Calculated properties

Crystal  Space group  Theory  Calculated minimum direct band gap [eV]  experimental value
CaSnN₂  #122  GGA-PBEsol  1.283  CaSnN2 (R-3m): band gap 2.3 eV (UV-vis diffuse reflectance)